DFT results

formula  space group  system  theory  remark  result  measured
ZnPbS2  Pmn21  at 1 GPa  r²SCAN+rVV10  without LO-TO splitting  highest zone-center phonon 352 cm⁻¹  -
ordered Al2Sb0.5As0.5Bi  I-4  -  GGA-PBEsol  -  calculated band gap 0.46 eV  -
BiNb2Cs3O9  P-3m1  -  LAK  -  calculated smallest direct gap 0.814 eV  -
ordered Hg0.2Cd0.8Se  I-4  -  GGA-PBEsol  -  elastic constant C33 63.31 GPa; elastic constant C44 22.30 GPa; Poisson's ratio (Hill average) 0.366; longitudinal speed of sound in a polycrystal 3.428 km/s; transverse speed of sound in a polycrystal 1.574 km/s; elastic Debye temperature 173.4 K  -
ilmenite NbLiO3  -  +1% biaxial strain in the (11-20) plane  GGA-PBEsol  -  lowest optical phonon at the zone centre (negative if imaginary) 164.7 cm⁻¹  -
perovskite TaKO3  -  +3.6% shear strain between [001] and [110]  HSE06 hybrid DFT  -  calculated band gap 3.49 eV  unstrained TaKO3 (perovskite, Pm-3m): band gap = 3.5 eV (approximate)
GaPOSe2S  P1  -  r²SCAN+D3(BJ)  -  hole mass (harmonic mean over directions) 1.478 m_e  -
La2Rh2Ag  P2/m  -  HSE06 hybrid DFT  -  density of states within about 0.2 eV of the Fermi level 0.446 states/eV per atom; shear modulus (Hill average) 20.34 GPa; Young's modulus (Hill average) 56.02 GPa; Poisson's ratio (Hill average) 0.377; longitudinal speed of sound in a polycrystal 3.531 km/s; transverse speed of sound in a polycrystal 1.568 km/s  -
Pd2GeSb  Pmc21  on the lattice of Rh2GeSb  HSE06 hybrid DFT  -  density of states within about 0.2 eV of the Fermi level 0.347 states/eV per atom  -
GaPdMg  P-6m2  -  PBEsol+DMFT  -  largest lasting moment of a d shell in the paramagnet 0.010 μB; largest instantaneous moment of a d shell 0.627 μB; mass enhancement of the quasiparticles 1.006  -
Ag3As11  Cm  -1% biaxial strain in the (001) plane  HSE06 hybrid DFT  -  calculated band gap 0.84 eV  -
Be3Zn3TeSe5  Cm  -  GGA-PBEsol  doubtful: it relaxed to a cell whose proportions differ from the given one's by over 8%  electron effective mass 0.35 electron masses  -
V2NbCN2  Amm2  -  HISS+SOC  -  density of states within about 0.2 eV of the Fermi level 0.356 states/eV per atom  -
SnCsSe3  P-1  -  DSH  -  calculated band gap 2.71 eV  -
Al2AgAu2Mg  P-3m1  -  HSE06 hybrid DFT  -  density of states within about 0.2 eV of the Fermi level 0.247 states/eV per atom  -
BaNiSn2  R-3m  on the lattice of BaPdSn2  PBEsol+DMFT  -  largest lasting moment of a d shell in the paramagnet 0.060 μB; largest instantaneous moment of a d shell 0.942 μB; mass enhancement of the quasiparticles 1.130  -
BaGe2O3  Imma  -  DSH  -  calculated smallest direct gap 3.022 eV  -
ordered CaLaAgSe0.5S2.5  Cm  -  WC  -  electron effective mass 0.44 electron masses  -
GaV2C  R3m  -  GGA-PBEsol  -  elastic constant C13 116.2 GPa; elastic constant C33 343.0 GPa; elastic constant C44 147.1 GPa; Drude plasma energy (mean over directions) 3.985 eV; Drude plasma energy (in the basal plane) 4.655 eV; Drude plasma energy (along c) 2.070 eV  -
NbMo2HfN4  Pmm2  -  GGA-PBEsol  -  volume 10.3 Å³ per atom  -
SnSi2CGe2  P3m1  -  r2SCAN meta-GGA  -  volume 19.5 Å³ per atom  -
CaGa3Al  I4mm  -  HSE06 hybrid DFT  doubtful: it includes the strain energy of another functional's geometry  formation energy -0.34 eV per atom  -
SrBa2NAs  P4/mmm  -  optPBE-vdW  -  formation energy -0.90 eV per atom  -
KNa2AuS2  Pnnm  -  GGA-PBEsol  -  formation energy -0.88 eV per atom  -
AuIrMoV  Pmmm  on the lattice of VMoIrRh  r2SCAN meta-GGA  -  density of states within about 0.2 eV of the Fermi level 0.649 states/eV per atom; mean Fermi velocity 4.011 10⁵ m/s; Drude plasma energy (mean over directions) 5.386 eV; resistivity times mean free path, ρλ (mean over directions) 9.428 10⁻¹⁶ Ω m²  -
β-ZrSi  -  +1% biaxial strain in the (010) plane  GGA-PBEsol  -  density of states within about 0.2 eV of the Fermi level 0.286 states/eV per atom; energy relative to the unstrained cell 3.645 meV/atom; mean in-plane stress, positive in tension 3.308 GPa  -
CuIr2Ba  R3m  -1.2% biaxial strain in the (0001) plane  r2SCAN meta-GGA  -  strain normal to the (0001) plane 0.431 %  -
ordered Mg0.5Zn0.5O  P63mc  at 9 GPa  vdW-DF-C09  -  calculated band gap 1.94 eV  Mg0.5Zn0.5O (alloy, P63mc): band gap = 4.5 eV (film)
RhFeBaP2  I-4m2  -  MACE-MPA-0 (machine-learned potential)  -  lowest optical phonon at the zone centre (negative if imaginary) 82.30 cm⁻¹  -
ordered Cd0.75Hg0.25Se0.5S0.25Te0.25  Cm  -  HSE06 hybrid DFT  -  volume 29.7 Å³ per atom  -
CdCu2SiS2Se2  Fmm2  -  MS2  doubtful: it includes the strain energy of another functional's geometry  formation energy -0.39 eV per atom  -
TiSnGe2Te2  P4mm  -1.2% uniaxial strain along [001]  GGA-PBEsol  -  lowest optical phonon at the zone centre (negative if imaginary) 41.13 cm⁻¹  -